Calculated properties

Ag2Cu7 [Immm] | DFT-PBEsol | volume per atom 13 Å3/atom
MnFe3PtPd [Pmm2] | DFT-PBEsol (remark: doubtful) | volume per atom 12 Å3/atom
monoclinic ordered Mg0.5Hg0.5Se0.25S0.75 [Pm] | DFT (r2SCAN) | volume per atom 25 Å3/atom
Pb3SSeTe [P21/m] | DFT (r2SCAN) | volume per atom 35 Å3/atom
CsCo2S2 [I4/mmm] | CHGNet 0.3.0 (machine-learned potential) | volume per atom 21 Å3/atom
SnTe2 [P-3m1] | DFT-PBEsol | volume per atom 30 Å3/atom
rhombohedral ordered IrSbSe0.75S0.25 [R3] | DFT (r2SCAN) | volume per atom 20 Å3/atom
orthorhombic Ba3Au3Ag2 [Cmcm] | DFT (r2SCAN) | volume per atom 30 Å3/atom
Ti6Si3N2 [C2/m] | PET-MAD-S 1.6 (machine-learned potential) | volume per atom 14 Å3/atom
Hf3ZrCo4Zn4 [Cm] | DFT (r2SCAN) | volume per atom 15 Å3/atom
BaLa3Sr4Zn2 [Amm2] | SevenNet-l3i5 (machine-learned potential) | volume per atom 41 Å3/atom
cubic TiIrPdCu [F-43m] | DFT (r2SCAN) | volume per atom 14 Å3/atom
orthorhombic Mn2FePtNi4 [Cmmm] | MACE-MPA-0 (machine-learned potential) (remark: doubtful: it relaxed to a cell whose proportions differ from the given one's by over 8%) | volume per atom 12 Å3/atom
monoclinic KAlTe2 [C2/c] | DFT (r2SCAN) | volume per atom 37 Å3/atom
monoclinic nickel metasilicate [C2/c] | rigid-ion Morse (force field) | volume per atom 11 Å3/atom
rhombohedral Cs2BrClF12 [R-3] | hybrid DFT (HSE06) | volume per atom 19 Å3/atom
monoclinic Ca3Y3As2PS3 [Cm] | PET-MAD-S 1.6 (machine-learned potential) | volume per atom 24 Å3/atom
triclinic La7LuSi8O28 [P1] | DFT-PBEsol | volume per atom 13 Å3/atom
Zr2N2BrI [Pmm2] | HSE06+D3 | volume per atom 23 Å3/atom
IrBiS [P213] | DFT-PBEsol | volume per atom 19 Å3/atom
rock-salt yttrium antimonide [Fm-3m] | DFT-PBEsol (remark: doubtful) | volume per atom 29 Å3/atom; vs measured: volume = 29.28 Å³/atom (diffraction)
hexagonal titanium monotelluride [P-6m2] | hybrid DFT (HSE06) | volume per atom 21 Å3/atom; vs measured: TiTe (P63/mmc): volume = 20.34 Å³/atom (diffraction)
tetragonal Ag2AlBSe4 [I-4] | DFT-PBEsol | volume per atom 21 Å3/atom
cubic ordered Cr6Al0.5Ga0.5Ge [Fm-3] | SevenNet-0 (machine-learned potential) | volume per atom 12 Å3/atom